Simulation summary

CeAu2Al in Fm-3m; TASK; net magnetic moment μ: 0.20 Bohr magnetons per atom
Mg2YSi2 in P4/mmm; LDA; electronic density of states near the Fermi level (within about 0.4 eV): 0.291 states/eV per atom
antiperovskite Sr3SnO in Pm-3m; GGA-PBEsol; bulk modulus: 49 GPa
Ga4PAs3 in P-4m2, with the lattice vectors of Al4PAs3; revM06; theoretical bandgap: 2.97 eV [observed: Ga4PAs3 (alloy, F-43m): band gap 1.72 eV (film, photoluminescence)]
Sc2In2S in R-3m; HISS; V/N: 22.4 A^3/atom
AlBN2 in Pm, +1% uniaxial strain along [100]; HSE06; theoretical bandgap: 2.69 eV
cubic ZrPt3; optB88-vdW (remark: without LO-TO splitting); top zone-centre optical mode: 169 cm^-1
beta-MoB in Cmcm, -1.6% biaxial strain in the (001) plane; rev-vdW-DF2; electronic density of states near the Fermi level (within about 0.2 eV): 0.430 states/eV per atom; mean Fermi speed: 6.012 10⁵ m/s; energy difference ΔE with respect to the unstrained lattice: 10.33 meV per atom; ⟨σ_∥⟩ (tension positive): -10.07 GPa
Mo2CGe in R3m; r²SCAN; electronic density of states near the Fermi level (within about 0.2 eV): 0.557 states/eV per atom; mean Fermi speed: 4.680 10⁵ m/s; isotropically averaged Drude plasma energy: 5.332 eV; ab-plane unscreened plasma frequency: 5.641 eV; Drude plasma frequency for light polarized along c: 4.654 eV; ρ × λ (directional average): 9.487 10⁻¹⁶ Ω m²
BaCO3 in R3m, biaxially strained by -0.5% in the (0001) plane; r²SCAN+rVV10 (remark: doubtful: it relaxed to a cell whose proportions differ from the given one's by over 8%); energy difference ΔE with respect to the unstrained lattice: 0.192 meV per atom; ⟨σ_∥⟩ (tension positive): -0.476 GPa
CaCdPH in P6_3mc; MS-B86bl; direction-averaged hole mass m_h (harmonic mean): 0.600 mₑ
CdZnSSe in R3m; MACE-MPA-0 (machine-learned potential); formation energy from the elements: -0.67 eV atom⁻¹
ZrMoSi2 in Pmm2; GGA-PBEsol (remark: without LO-TO splitting); top zone-centre optical mode: 402 cm^-1
Au; AM05; V/N: 16.9 A^3/atom [observed: volume 16.88 Å³/atom (293 K, diffraction)]
Sr4Y3Sc5O16 in Pm; r²SCAN+D3(BJ)-ATM; CBM effective mass: 0.87 mₑ
Cd2Sn2S3Se in R3m; MS-PBEl; V/N: 23.4 A^3/atom